DFT results

At the PBE+D4 level, a (110)-oriented film of indium(III) phosphide (roughly 8 angstroms thick) shows an electron affinity (EA) of 3.89 eV. At the r2SCAN level, In5PAs4 (space group R3m, No. 160) shows a ΔHf of -0.38 eV/atom. Measurements on ZrCo6Ge6 (P6/mmm) find a volume of 13.32 Å³/atom (diffraction). At the WC level, ZrCo6Ge6 (space group P6/mmm) shows an average volume per atom of 12.9 A^3/atom. At the PBE level, the (001) surface of diamond-cubic Ge (space group Fd-3m) (5.7 Å film, hydrogen-capped) shows an electron affinity (EA) of 3.28 eV. According to rev-vdW-DF2, a sheet of 1T-HfSe2 (space group P-3m1) (4 layers) has a mh* (harmonic average over directions) of 0.183 m_e. At the PET-OMat-S (machine-learned potential) level, a Ni2RuSi6(001) slab (space group Immm, No. 71) (17.5 Å slab) shows a γ_surf of 1.45 J/m². According to LDA, a Sn4PbSe5(100) slab (space group I4/mmm, No. 139) (8.5 Å slab) (remark: doubtful: the k-points may have missed a band edge, or a crossing of bands) has an electron affinity (EA) of 4.07 eV. At the PBE level, Al2GaInN4 (space group Pm, No. 6) shows an a-axis length of 5.266 Å, a lattice constant b of 3.246 Å and a cell length c of 5.687 Å. According to PBEsol, Si2CSn (space group Cm, No. 8) has an average DOS within approximately ±0.4 eV of the Fermi level of 0.197 states/eV per atom. At the PBEsol level, a SnZrO4(001) slab (space group I41/amd, No. 141) (6.9 Å slab) shows a γ_surf of 2.03 J/m². According to PBE+D3(BJ), a gallium dopant on a vanadium site (Ga_V) in VTiS4 (space group P-3m1, No. 164) (1-in-4 doping, with -2.4% equibiaxial strain parallel to (0001)) has an average DOS within approximately ±0.4 eV of the Fermi level of 0.390 states/eV per atom, a spin polarization ratio near the Fermi energy of 13.16 % and a maximum site-projected spin moment of 0.288 μB. At the LDA level, an AlIn2P3(010) slab (space group Cc, No. 9) (7.0 Å slab) shows a calculated Eg^dir of 1.488 eV. At the r2SCAN level, a neutral missing arsenic atom (v_As) (site 3 of 4) in GaAlIn4As6 (space group Cm, No. 8) (36-atom simulation cell, with respect to the elemental phases) shows a defect formation energy of 2.82 eV. At the LDA level, a two-dimensional crystal of GaInS2 (space group P3m1, No. 156) (4 layers thick) shows a calculated Eg^dir of 0.811 eV. In the lab, bulk NaF (Fm-3m) shows a band gap of 11.5 eV (approximate value). At the LDA level, a rock-salt sodium fluoride(001) slab (space group Fm-3m, No. 225) (11.6 Å slab) shows a calculated band gap of 5.80 eV. According to PBEsol, a nitrogen dopant on an oxygen site (N_O) in zinc(II) oxide (space group Imm2, No. 44) (25% N-doped, under -4.5% (110) epitaxial strain) has an a-axis length of 3.078 Å, a lattice constant b of 3.362 Å, a cell length c of 4.353 Å, a mean dopant–neighbour distance over the 4 closest atoms of 1.908 Å and a lattice volume change on a per-atom basis of -0.241 %. At the LDA level, Ti2TaNbAl12 (space group Pmmm) shows an average DOS within approximately ±0.4 eV of the Fermi level of 0.316 states/eV per atom. At the PBEsol level, ZrSi3O8 (space group P3, No. 143) shows an a-axis length of 5.304 Å and a cell length c of 9.150 Å. Measurements on GeSe2 (phase not stated) find a formation enthalpy of -93.2 kJ/mol (single crystal, 298.15 K, mean of two discrepant calorimetric methods, uncertainty 12 kJ/mol, fluorine combustion). According to PBE, germanium diselenide (space group P3121, No. 152) (remark: doubtful: it includes the strain energy of another functional's geometry) has a ΔHf of -0.15 eV/atom. At the PBE0 level, a neutral Si-on-Ge antisite (site 1 of 3) in Ge3Si5 (space group R3m) (32-atom cell) shows a calculated maximum gap around the Fermi energy of 1.811 eV and a calculated HOMO-LUMO gap of 1.811 eV. According to PBEsol, Cd2Zn4S3Te3 (space group Cm) has a calculated maximum gap around the Fermi energy of 0.449 eV and a calculated HOMO-LUMO gap of 0.449 eV. According to SevenNet-0 (machine-learned potential), In substituting for Si in NbSiAs (space group P4/nmm) (1 in 8) has a ΔE_sub of 1.96 eV. According to r2SCAN, a PbSi9(11-20) slab (space group R3m, No. 160) (7.9 Å slab) has a γ_surf of 1.33 J/m². At the PBE+D3(BJ) level, a two-dimensional crystal of VBiP2Br2 (space group Pm, No. 6) (2 layers thick) (remark: doubtful) shows an average DOS within approximately ±0.2 eV of the Fermi level of 0.330 states/eV per atom and a spin polarization ratio near the Fermi energy of 52.12 %.